DFT results

Ag$_{2}$GaLuSe$_{4}$ (I$\bar{4}$) was studied in PBE0, where its calculated E$_{gap}$ equals 2.83 eV. Within rev-vdW-DF2, PtTe$_{2}$ (Pnnm) is found to have a calculated E$_{gap}$ of 0.00 eV. As measured, PtTe2 (1T monolayer, P-3m1) has a band gap of 0.51 eV (monolayer, film, scanning tunneling spectroscopy).